First-principles data

When GeSi5 in P3m1, trigonal is calculated with Tersoff (force field), the volume is 20.4 Å³/atom. When CdI2-type vanadium(IV) telluride is calculated with PBEsol, the density of states within about 0.2 eV of the Fermi level is 0.733 states/eV per atom, the spin polarisation near the Fermi level is -0.51 % and the largest spin moment on one atom is 0.572 μB. When ordered Ga0.2Al0.8Sb in R3m, rhombohedral is calculated with HSE06, the computed band gap is 1.38 eV. Experiment gives Ga0.2Al0.8Sb (alloy, F-43m) a band gap of 1.49 eV (300 K, cast ingot, p-type 8.6e17 to 2.8e18 cm-3, optical). When wurtzite InN in P63mc is calculated with PET-OMat-S+D3(BJ) (machine-learned potential), the bulk modulus is 129 GPa. In experiments on it, the bulk modulus is 125.5 GPa (wurtzite, fitted with unusually high pressure derivative 12.7, angle-dispersive X-ray diffraction). When Ti3NbSi8 in Amm2, orthorhombic is calculated with LDA, the volume is 13.8 Å³/atom. We ran PET-OMat-S (machine-learned potential) on GdAgPb in P63/mmc, hexagonal and found that its bulk modulus is 56 GPa. We ran SevenNet-0 (machine-learned potential) on Ba3HfTi2O9 in Pmm2, orthorhombic and found that its volume is 14.0 Å³/atom. We ran RPBE on Ge3Si3N8 in R-3m (+1.5% biaxial strain in the (0001) plane) and found that its hole mass (harmonic mean over directions) is 0.834 m_e. When ordered AlP0.5As0.5 in Cm, monoclinic is calculated with PBE+SOC, the hole mass (harmonic mean over directions) is 0.324 m_e. We ran PBEsol on copper cobalt tin selenide (Cu2CoSnSe4) in Fmm2, orthorhombic (at 1.5 GPa) and found that its lattice constant a is 7.865 Å, its lattice constant b is 7.925 Å, its lattice constant c is 10.96 Å, its density is 6.032 g/cm³, its mean distance to the nearest neighbour is 2.354 Å and its shortest distance from Sn to its first shell of neighbours is 2.618 Å. As measured, Cu2CoSnSe4 (tetragonal, I-42m) at ambient pressure has a density of 5.66 g/cm³ (X-ray density). When IrMn in C2/m, monoclinic (-1.5% biaxial strain in the (001) plane) is calculated with PBEsol, the volume is 12.7 Å³/atom. In experiments on unstrained IrMn (P4/mmm), the volume is 13.53 Å³/atom (diffraction). We ran PBE on MgSnGe2Sb4 in Cm, monoclinic (+3% uniaxial strain along [010]) and found that its density of states within about 0.2 eV of the Fermi level is 0.396 states/eV per atom and its uniaxial stress, positive in tension is 1.601 GPa.